First-principles data

* AlGa3Sb4 [P-43m]: PET-OMAD-S (machine-learned potential) V/N 29 Å³ per atom
* InN, (0001)-plane biaxial strain: +1.5%: r2SCANh theoretical E_g 0.6 eV [observed: unstrained InN (P63mc): band gap 0.7 eV (photoluminescence)]
* CsCl-type AgLi [Pm-3m, No. 221]: MS2 density of states within about 0.2 eV of the Fermi energy 0.295 states/eV per atom
* VSi3 [I4/mmm, No. 139]: PBEsol (remark: without LO-TO splitting) highest optical phonon frequency at Γ 342 cm⁻¹
* PdS [P42/mmc, No. 131]: SCAN V/N 19 Å³ per atom [observed: PdS (P42/m): volume 17.08 Å³/atom (diffraction)]
* CdHgSe2 [R3m, No. 160]: LDA theoretical E_g 0.0 eV
* Ga2NP [P3m1, No. 156], fixed Al2NP cell: revTPSS density of states within about 0.2 eV of the Fermi energy 0.079 states/eV per atom
* δ-TiH2 [Fm-3m, No. 225], under an applied pressure of 2 GPa: PBE (remark: without LO-TO splitting) highest optical phonon frequency at Γ 1304 cm⁻¹